Calculated properties

According to r2SCAN+rVV10, CuAu-I ordered In0.5Ga0.5As has a G of 36 GPa and a modulus of elasticity of 92 GPa.
At the r2SCAN+rVV10 level, pyrite-type platinum diarsenide shows a G of 101 GPa and a modulus of elasticity of 251 GPa.
At the r2SCAN+rVV10 level, cubic Sr6Zn3Ga2Ge2Se16 [I213, No. 199] shows a G of 21 GPa and a modulus of elasticity of 54 GPa.
At the PBEsol level, NbSbO5 [P21/c] shows a G of 75 GPa and a modulus of elasticity of 185 GPa.
At the r2SCAN+rVV10 level, spinel CuIr2S4 shows a G of 51 GPa and a modulus of elasticity of 135 GPa.
At the r2SCAN+U level, orthorhombic titanium sesquioxide [Fddd, No. 70] shows a G of 89 GPa and a modulus of elasticity of 224 GPa. In experiments on Ti2O3 (α-Al2O3 type, R-3c), the shear modulus is 93.92 GPa (300 K, Hill average of single-crystal constants, ultrasonic pulse).
According to r²SCAN, Heusler Ni2TaGa has a G of 51 GPa and a modulus of elasticity of 142 GPa.
At the r²SCAN level, cubic perovskite cesium trichlorostannate shows a G of 11 GPa and a modulus of elasticity of 29 GPa.
At the r²SCAN level, monoclinic ordered Ta4Se0.5S0.5 [C2/m, No. 12] shows a G of 56 GPa and a modulus of elasticity of 149 GPa.
According to r2SCAN+rVV10, orthorhombic ordered GaAs0.5P0.5 [Pmc21, No. 26] has a G of 52 GPa and a modulus of elasticity of 129 GPa.
According to r2SCAN+rVV10, monoclinic Ba5Ge2N6 [C2/c, No. 15] has a G of 26 GPa and a modulus of elasticity of 69 GPa.
At the r²SCAN level, orthorhombic CsPt5PbTe2 [Cmmm, No. 65] shows a G of 14 GPa and a modulus of elasticity of 39 GPa.
At the r²SCAN level, Na2W6N9 [P-62m] shows a G of 105 GPa and a modulus of elasticity of 265 GPa.
At the r²SCAN level, cubic Hf4Ge3 [I-43d, No. 220] shows a G of 71 GPa and a modulus of elasticity of 183 GPa.
At the r²SCAN level, B20 iron monosilicide shows a G of 134 GPa and a modulus of elasticity of 328 GPa. When it is measured, the shear modulus is 116.5 GPa (ultrasonic interferometry with synchrotron X-rays) and the Young's modulus is 310 GPa.
According to r²SCAN, PdAlO4 [I41md] has a G of 104 GPa and a modulus of elasticity of 270 GPa.
At the r²SCAN level, Cs2Ba4NiZn4Si29 [I-4] shows a G of 52 GPa and a modulus of elasticity of 127 GPa.
According to r2SCAN+rVV10, orthorhombic Na2SnSe3 [Cmc21, No. 36] has a G of 6 GPa and a modulus of elasticity of 17 GPa.
At the r2SCAN+U+rVV10 level, rhombohedral MnV2F12 [R-3, No. 148] shows a G of 15 GPa and a modulus of elasticity of 37 GPa.
According to r2SCAN+U, monoclinic MnP2O7 [P21, No. 4] has a G of 53 GPa and a modulus of elasticity of 131 GPa.
At the r²SCAN level, Li3Sb(OH)6Cl2 [R-3m] shows a G of 16 GPa and a modulus of elasticity of 40 GPa.
At the r²SCAN level, monoclinic calcium thorium phosphate [Pc, No. 7] shows a G of 57 GPa and a modulus of elasticity of 145 GPa.
At the r2SCAN+U level, monoclinic Ni7Ga2O10 [P21/m, No. 11] shows a G of 102 GPa and a modulus of elasticity of 262 GPa.
According to r²SCAN, hexagonal Y3Si2 [P63mc, No. 186] has a G of 51 GPa and a modulus of elasticity of 124 GPa.
At the r²SCAN level, triclinic sodium niobium oxide [P-1, No. 2] shows a G of 23 GPa and a modulus of elasticity of 61 GPa.
According to r²SCAN, orthorhombic Zr2Ge2SbTe [Pmma, No. 51] has a G of 57 GPa and a modulus of elasticity of 143 GPa.
At the r²SCAN level, YScSiS [Cmcm] shows a G of 64 GPa and a modulus of elasticity of 159 GPa.
According to r²SCAN, tetragonal CsNdIr4Si4 [P4/nmm, No. 129] has a G of 52 GPa and a modulus of elasticity of 126 GPa.
According to r²SCAN, tetragonal Ru2TlP2 [I4/mmm, No. 139] has a G of 23 GPa and a modulus of elasticity of 61 GPa.
At the r²SCAN level, orthorhombic MoGeSi [Pnma, No. 62] shows a G of 140 GPa and a modulus of elasticity of 336 GPa.
At the r²SCAN level, monoclinic MoPt2 [P2/m, No. 10] shows a G of 108 GPa and a modulus of elasticity of 286 GPa.
At the r2SCAN+rVV10 level, tetragonal Cs3Al12O5N9 [P-42m, No. 111] shows a G of 17 GPa and a modulus of elasticity of 43 GPa.